DFT results

In<sub>3</sub>AlO<sub>6</sub> (R3, rhombohedral), (10-10)-plane biaxial strain: -1.2% by MACE-MPA-0 (machine-learned potential) -> volume 11.7 Å³/atom
GaVC2 (P63mc) by PET-OMat-S (machine-learned potential) (remark: without LO-TO splitting) -> highest zone-center phonon frequency 838 cm-1
W2Ta2Ge3Si5 (Pm) by r2SCAN -> mean distance from the Ta site to its 10 nearest neighbours 2.691 Å
MoSTe, ultrathin sheet, +3% equibiaxial in-plane strain by PBE -> theoretical band gap 0.52 eV
AgNiCrO<sub>4</sub> (P2<sub>1</sub>/m, monoclinic) by PBE+U -> formation energy -1.24 eV/atom
Ag<sub>2</sub>V<sub>3</sub>S<sub>6</sub>Te (P-62m, hexagonal) by LDA -> volume 16.5 Å³/atom; vs measured: volume 17.74 Å³/atom (293 K, diffraction)
InAuAlAs<sub>3</sub> (Cm, monoclinic), at the lattice parameters of InGaAlAs<sub>3</sub> by r2SCAN -> density of states within about 0.2 eV of the Fermi level 0.505 states/eV per atom
CsRb<sub>2</sub>Mn<sub>3</sub>F<sub>9</sub> (P6<sub>3</sub>/mmc, hexagonal) by PBE+U -> volume 17.1 Å³/atom
Co4N (Pm-3m) by PBEsol -> density of states within about 0.2 eV of the Fermi level 1.375 states/eV per atom, spin polarisation near the Fermi level -80.74 %, largest spin moment on one atom 1.926 μB; vs measured: Co4N (Pm-3m): ordered moment 1.48 μB (film, for Co, 300 K, XMCD)
CsRbBr<sub>8</sub> (Pc, monoclinic), at the lattice parameters of CsRbI<sub>8</sub> by PBE -> theoretical band gap 2.06 eV
MnTe (Fm-3m, cubic), ferromagnetic by PBE -> net magnetic moment 2.28 μB/atom
InF<sub>3</sub> (Pm-3m, cubic), at the lattice parameters of ScF<sub>3</sub> by BLYP -> bulk modulus 135 GPa
rutile-type CrO<sub>2</sub> by HSE06 -> largest spin moment on one atom 2.276 μB
Mg10TlIn (C2), -1.2% biaxial strain in the (001) plane by r2SCAN -> lattice constant a 10.70 Å, lattice constant b 5.440 Å, lattice constant c 9.586 Å, density 3.509 g/cm³, mean distance to the nearest neighbour 3.123 Å, shortest distance from In to its first shell of neighbours 3.127 Å
AgGaOSe (Pmm2, orthorhombic), pressure: 2 GPa by LDA (remark: doubtful) -> mean Fermi velocity 5.962 10⁵ m/s
Mn3PtZn4 (Cmmm) by SevenNet-l3i5 (machine-learned potential) (remark: without LO-TO splitting) -> highest zone-center phonon frequency 246 cm-1